Calculated properties

formula & symmetry & case & theory & remark & result & measured \\
\hline
GeAsSe & Pnna & - & r2SCAN+D3(BJ) & - & V/N 25.6 Å3/atom & volume 24.94 Å³/atom (diffraction) \\
ordered In$_{0.5}$Ga$_{0.5}$S$_{0.5}$Se$_{0.5}$ & - & 2D form & PBE0@PBE & doubtful & E$_{vac}$ − E$_{CBM}$ 3.38 eV & - \\
cubic MnSe(001) slab & Fm-3m & 7.7 Å film & DFT-LDA & - & surface energy σ 0.61 J/m^2 & - \\
In$_{3}$Ga$_{3}$S$_{3}$Te$_{2}$Se & - & 2D form & DFT-LDA & doubtful: it includes the strain energy of another functional's geometry & E$_{mix}$ (reference: InGaSSe and InGaSTe sheets of the same type) -3.176 meV atom⁻¹ & - \\
ScGe2SbTe5 & P3m1 & neutral Sc vacancy, 36-atom cell, from the pure elements & rVV10 & - & E$_{f}$ 4.12 eV & - \\
hexagonal HfWN$_{2}$(11-20) slab & P-6m2 & 8.8 Å film & DFT (PBEsol) & - & workfunction 4.27 eV & - \\
InGaP2N4O2 & P1 & - & WC & - & hole effective mass (harmonic mean over directions) 1.767 m_0 & - \\
GaAlN2 & P3m1 & - & PET-MAD-S 1.6 (machine-learned potential) & - & ΔH$_{f}$ -1.16 eV/atom & - \\